First-principles data

Crystal  Space group  Case  Functional  Calculated min. direct gap [eV]  experimental value
Cd5SSe2Te2  Cm, #8  (010) slab, 8.8 Å slab  HISS  2.524  -
CaLa2ZrO6  P21/c  (010) surface, 6.0 Å film  r2SCAN  3.757  -
AgSCO3F3  R-3, #148  free-standing 2D crystal, 1 ML  PBEsol+D3(BJ)  3.383  -
lithium silver carbide (LiAgC2)  P-6m2, #187  (11-20) slab, 5.6 Å slab  HSE06  3.297  -
GaAl3P2As2  P3m1  (11-20) surface, 9.8 Å film  PBEsol+D3  1.623  -
ordered Cd0.5Zn0.5Te  Pmc2_1, #26  -  HSE06  1.766  -
SrGeF6  Fm-3m  (110) surface, 14.9 Å film  HISS  8.117  -
TlAsS2  P-1, #2  -  HSE06  1.922  TlAsS2 (lorandite, P21/c): band gap = 1.8 eV
intermetallic Ba2CdBi2  Cmc2_1, #36  (100) slab, 5.0 Å slab  HSE06  1.326  -
bismuth selenobromide (BiSeBr)  P6_3mc, #186  free-standing 2D crystal, number of layers: 2  HSE06+D3  2.103  BiSeBr (Pnma): smallest direct gap = 1.54 eV (film, room-temperature photoluminescence peak)
potassium aluminum niobium oxide (KAl2NbO6)  C2/c, #15  (001) slab, 8.5 Å slab  HISS+SOC  5.079  -
barium strontium zirconium oxide (BaSrZr2O6)  I-42m, #121  (100) slab, 8.7 Å slab  PBE0@PBE  6.162  -
Al4P2AsSb  P3m1  -  r2SCAN  0.891  -
Ca2ZnNAs  P2_1/m, #11  -  r2SCAN  1.389  -
strontium zinc chloride (SrZnCl4)  I4_1/a, #88  -  HSE06  5.910  -
Ba2TiS3Se  Immm, #71  (010) slab, 9.8 Å slab  HSE06  1.482  -